| crystal | space group | system | theory | remark | B_0 [GPa] | measured |
|---|---|---|---|---|---|---|
| LiNaO4Sc2 | C2/m, #12 | - | SevenNet-0 (machine-learned potential) | - | 99 | - |
| wurtzite CdS | - | - | PET-OMat-S (machine-learned potential) | - | 53 | bulk modulus 62 GPa |
| Bi2S3Sb2Te3 | C2/m, #12 | - | PBE+D3(BJ) | - | 34 | - |
| CsI3Sn | Pm-3m, #221 | cell parameters taken from CsSnBr3 | vdW-DF-cx | - | 40 | - |
| rock-salt TiN | Fm-3m | - | LDA | - | 321 | bulk modulus 325 GPa (cubic) |
| CaHf2O6Sr | P4/mmm, #123 | - | MACE-MPA-0 (machine-learned potential) | - | 167 | - |
| Ca3PbSe | Pm-3m, #221 | under an applied pressure of 1 GPa | RPBE+D3 | doubtful: differences from other cells or methods may come from unequal k-meshes, smearings or other settings | 36 | - |
| rocksalt InSe | Fm-3m, #225 | - | PBE | - | 51 | bulk modulus 51.2 GPa (rock-salt, high-pressure phase, extrapolated to zero pressure, powder XRD) |
| Co3NiRu2Ta2 | C2/m, #12 | - | MACE-MPA-0 (machine-learned potential) | - | 246 | - |
| Ba3O6Y2 | I4/mmm, #139 | - | PBEsol | - | 92 | - |
| Fe2Ni5Pt | Pmmm, #47 | - | EAM (force field) | - | 175 | - |
| AlCoCuPt | P4mm, #99 | - | PET-OMat-S (machine-learned potential) | - | 166 | - |
| GeO4Zr | Pmn21, #31 | - | PBE | - | 198 | GeO4Zr (I41/a): bulk modulus 238 GPa |
| wurtzite CdTe | - | - | Stillinger-Weber (force field) | - | 43 | CdTe (zincblende, F-43m): bulk modulus 42 GPa |
| Ta | Im-3m | at 2 GPa | revPBE | - | 198 | Ta (Im-3m) at ambient pressure: bulk modulus 200 GPa |
| L12 LaSn3 | Pm-3m | - | PBE | - | 55 | bulk modulus 51.5 GPa (295 K, from elastic constants of the neutron phonon dispersion) |
| Ag3Ni | Pm-3m, #221 | cell parameters taken from PtAg3 | EAM (force field) | - | 117 | - |
| CaIn2Sn | P4/mmm | - | PET-OMAD-S (machine-learned potential) | - | 45 | - |
| Li2Mg | Cmcm, #63 | cell parameters taken from Li2In | PET-OMat-S (machine-learned potential) | - | 26 | - |
| Nb3W | P4/mmm, #123 | cell parameters taken from WMo3 | PBE | - | 289 | - |
| LiAgPbN2 | P-4m2 | - | PBEsol | - | 85 | - |
| AlGa2Mn2 | Cmmm, #65 | - | MACE-MPA-0 (machine-learned potential) | - | 101 | - |
| Hf5N8Sn | F-43m, #216 | - | PET-OMat-S (machine-learned potential) | - | 198 | - |
| CHf2N2Zr | C2, #5 | chemically ordered, C2 | PET-OMat-S (machine-learned potential) | - | 239 | - |